DFT results

[r2SCAN] tetragonal HgCdSe2 [#115]: wavenumber of the lowest-lying optical phonon at the Brillouin zone centre (negative if imaginary) = 23.99 1/cm
[PBE] trigonal GaIn3Sb2As2 [#156]: calculated band gap Eg = 0.00 eV
[PET-OMat-S+D3(BJ) (machine-learned potential)] cubic TiSrLiH6 [#216], -1% uniaxial strain along [111]: energy relative to the unstrained structure = 0.229 meV/atom, uniaxial stress (tension positive) = -0.591 GPa
[PBEsol] orthorhombic MoW [#65]: atomic volume = 15.6 Å^3/atom
[PBE+U] orthorhombic Mn2SrP2O10 [#70]: E_f = -2.46 eV/atom
[PBEsol] Cu2O [Pn-3m], -1.5% biaxial strain in the (001) plane: energy relative to the unstrained structure = 0.837 meV/atom, average in-plane stress (tensile positive) = -0.644 GPa
[optB88-vdW] In4P3Cl3 [P-1]: calculated band gap Eg = 0.00 eV
[r2SCAN+D3(BJ)-ATM+SOC] trigonal Al2GaSb3 [#156]: atomic volume = 28.9 Å^3/atom
[PET-MAD-S 1.6 (machine-learned potential)] hexagonal GaIn2As3 [#186], +0.5% biaxial strain in the (0001) plane: energy relative to the unstrained structure = 0.561 meV/atom, average in-plane stress (tensile positive) = 0.642 GPa
[PBE+D3(BJ)] Sr3Fe2O5Br2 [I4/mmm], +2.25% uniaxial strain along [001]: a-axis length = 3.915 angstrom, cell parameter along the c axis = 26.13 angstrom, volumetric mass density = 5.095 g/cm³, ⟨dNN⟩ = 2.308 angstrom, shortest Sr nearest-neighbour distance = 2.540 angstrom, longest Sr–X distance (X = first-shell neighbor) = 2.876 angstrom [expt.: unstrained Sr3Fe2O5Br2 (I4/mmm): a = 3.96, c = 25.425 Å (powder XRD)]
[PBE] HfTiO4 [Pmn21], at 20 GPa: calculated band gap Eg = 2.52 eV [expt.: HfTiO4 (orthorhombic, Pbcn): optical gap 3.42 eV (film, annealed, indirect allowed transition, XPS Hf:Ti 0.38:0.62, optical absorption)]
[PBEsol] Cd2ZnS3 [I-4m2]: directional harmonic mean hole mass ⟨1/mh*⟩⁻¹ = 0.302 mₑ
[LDA] rhombohedral KPCO [#160]: atomic volume = 23.6 Å^3/atom
[PBEsol] trigonal RuNb3N4 [#156], +1.5% biaxial strain in the (0001) plane: strain perpendicular to the (0001) plane = -1.636 %
[PET-OMat-S (machine-learned potential)] orthorhombic Sn2GePb [#24]: wavenumber of the lowest-lying optical phonon at the Brillouin zone centre (negative if imaginary) = 26.51 1/cm
[PBE] rhombohedral VTaLi2O6 [#146], +3% uniaxial strain along [0001]: a-axis length = 5.074 angstrom, cell parameter along the c axis = 14.11 angstrom, volumetric mass density = 5.410 g/cm³, ⟨dNN⟩ = 1.861 angstrom, shortest Ta nearest-neighbour distance = 1.875 angstrom, longest Ta–X distance (X = first-shell neighbor) = 1.875 angstrom
[HSE06@PBE] rhombohedral BaKI3 [#148]: calculated minimum vertical band gap = 5.019 eV
[PBEsol] GeSb2Te4, sheet (remark: doubtful): electron affinity = 4.40 eV
[PBEsol] orthorhombic Pd4GeSi3 [#26]: atomic volume = 14.9 Å^3/atom
[r2SCAN] ZrSn2PtTe8 [C2/m]: volumetric mass density = 6.563 g/cm³, ⟨dNN⟩ = 2.807 angstrom, a-axis length = 14.20 angstrom, cell length b = 8.377 angstrom, cell parameter along the c axis = 7.850 angstrom, ∠(a, c) of the conventional cell = 123.1 °
[HSE06@PBE] Cd6MgSeTe6 [Cm]: calculated band gap Eg = 1.47 eV
[PET-OMAD-S (machine-learned potential)] tetragonal NbInO4 [#109], at 15 GPa: atomic volume = 11.5 Å^3/atom [expt.: NbInO4 (P2/c) at ambient pressure: volume 11.96 Å³/atom (diffraction)]
[MS2] WVS2Se2, 2D slab, on the lattice of NbWS2Se2: DOS near EF (about ±0.2 eV) = 0.473 states/eV per atom
[PBE] tetragonal NaRbHI [#99], +2% uniaxial strain along [001]: atomic volume = 35.6 Å^3/atom